- TiVC2 (R-3m), (10-10) surface, 3.5 Å film: PBE electron work function 3.79 eV
- (100) Ag2 Ni1 Sn1 surface (P4/nmm, #129), d_slab = 8.3 Å: PBEsol electron work function 4.46 eV
- PdNiSi2 (Pmc21), (010) surface, 11.9 Å film: PBE electron work function 4.30 eV
- (100) C1 Mo2 N1 Ta2 surface (I-4m2, #119), d_slab = 8.7 Å: PBE electron work function 3.61 eV
- (110) Co1 Cu3 surface (P4/mmm, #123), d_slab = 5.2 Å: PBEsol electron work function 4.68 eV
- CoNiSi2 (P21), (001) surface, 13.4 Å film: PBE electron work function 4.75 eV
- (110) ordered W0.5Mo0.5GeSi surface (C2/m, #12), d_slab = 12.2 Å: PBE electron work function 4.90 eV
- TiWO4 (P-421m), (001) surface, 11.6 Å film: r2SCAN electron work function 3.73 eV
- (100) C49 titanium disilicide surface (Cmcm, #63), d_slab = 3.5 Å: LDA electron work function 4.57 eV; vs expt.: TiSi2 (Fddd): work function = 3.95 eV
- MgAl2, (0001) film, about 7 Å thick ({111} on the underlying cubic axes), with Tl for the outermost Al: PBE electron work function 3.70 eV
- RuO2 (P42/mnm), (100) surface, 11.2 Å film: PBEsol electron work function 5.69 eV; vs expt.: RuO2 (P42/mnm): work function = 5 eV
- Bi1 Sb3 Te6, P at the Te position (P_Te) (site 3 of 6) in a sheet, 1 out of 18: r2SCAN electron work function 4.76 eV
- (001) Os1 S1 Sb1 surface (P21/c, #14), d_slab = 5.8 Å: PBEsol electron work function 4.70 eV
- Br4 Co1 Zn1, freestanding sheet: WC electron work function 5.91 eV
- cobalt, (111)-oriented slab, approximately 14 Å thick: PW91 electron work function 5.06 eV
- Nb2W3Mo2 (C2/m), (100) surface, 4.9 Å film: r2SCAN electron work function 3.92 eV
- (010) La1 Na1 Ni2 O4 surface (Amm2, #38), d_slab = 9.1 Å: PBE electron work function 3.01 eV
- (001) Rh1 Ru2 surface (Cmcm, #63), d_slab = 10.7 Å: PBEsol electron work function 5.24 eV
- (100) Pd1 Pt1 Si1 surface (I-4m2, #119), d_slab = 6.0 Å: PBEsol electron work function 4.97 eV
- Bi3SbTe6, neutral Bi-on-Te antisite (site 2 of 6) in a sheet, 20-atom cell: PBEsol (remark: doubtful) electron work function 4.90 eV
- MnFe5 (P2/m), (100) surface, 4.8 Å film: r2SCAN (remark: doubtful) electron work function 4.17 eV
- (10-10) hcp titanium surface, d_slab = 7.6 Å: PBEsol electron work function 3.89 eV; vs expt.: Ti (P63/mmc): work function = 4.33 eV
- NbW3S4Se4 (Cm), sheet, 1 layer: rev-vdW-DF2 electron work function 5.71 eV
- Mn3Sn (P63/mmc), (0001) surface, 4.3 Å film: PBE electron work function 4.30 eV